With r2SCAN, we obtain for Zn4OS3 [P-43m] a formation energy of -1.08 eV atom⁻¹.
Calculations on Fe7Al2 [P-3m1] with OFR2 (remark: doubtful: it includes the strain energy of another functional's geometry) yield a formation energy of -0.18 eV atom⁻¹.
Calculations on Ca2ScTaO6 [P4/mmm] with r2SCAN+D3(BJ)-ATM yield a formation energy of -3.37 eV atom⁻¹.
With r2SCAN, we obtain for K2Ba2BiSb [P-4m2] (2 + 2 superlattice) a formation energy of -0.93 eV atom⁻¹.
Calculations on CrAu3 [Pm-3m] with WC (remark: doubtful: it includes the strain energy of another functional's geometry) yield a formation energy of 0.05 eV atom⁻¹.
In experiments on Cu2GeSe3 (Cc), the formation enthalpy is -173.9 kJ/mol (powder, 298 K, EMF with a solid Cu+ electrolyte). Calculations on Cu2GeSe3 (copper germanium selenide) [P31m] with PET-MAD-S 1.6 (machine-learned potential) yield a formation energy of -0.22 eV atom⁻¹.
Calculations on In2GaAl3As4Sb2 [Cm] with PET-OMat-S (machine-learned potential) yield a formation energy of -0.23 eV atom⁻¹.
With SOGGA, we obtain for MgZnInSn [P3m1] a formation energy of 0.04 eV atom⁻¹.